HSE06 gives Ga2AlIn3P6 in C2/m, #12 an atomic volume of 18 Å³ per atom.
PBEsol gives AlKSbH in R3m, #160 an atomic volume of 26 Å³ per atom.
HISS predicts that PdFe3C in Pm-3m, #221 has an atomic volume of 12 Å³ per atom.
r2SCAN+rVV10 predicts that SiSSe in C2/m has an atomic volume of 26 Å³ per atom.
OFR2 predicts that Sr4SnSe5 in R-3m has an atomic volume of 29 Å³ per atom.
PBEsol gives MoRh6Sn in P4/mmm an atomic volume of 14 Å³ per atom.
PET-OMAD-S (machine-learned potential) gives ScCsSe2 in R-3m, #166 an atomic volume of 28 Å³ per atom.
r2SCAN gives open-framework Si (Si24) an atomic volume of 22 Å³ per atom. As measured, Si (Fd-3m) has a volume of 20.02 Å³/atom (diffraction).
SCAN+rVV10 gives NbReS3Se in P3m1 (remark: doubtful: the cell isn't fully relaxed) an atomic volume of 19 Å³ per atom.
rev-vdW-DF2 predicts that Fe3W in Pm-3m, #221 has an atomic volume of 12 Å³ per atom.
PBEsol gives NiRu2W in P4/mmm, #123 (+2% uniaxial strain along [001]) an atomic volume of 13 Å³ per atom.
HSE06 predicts that SnCdPb2Se4 in R3m, #160 (+0.8% uniaxial strain along [0001]) has an atomic volume of 27 Å³ per atom.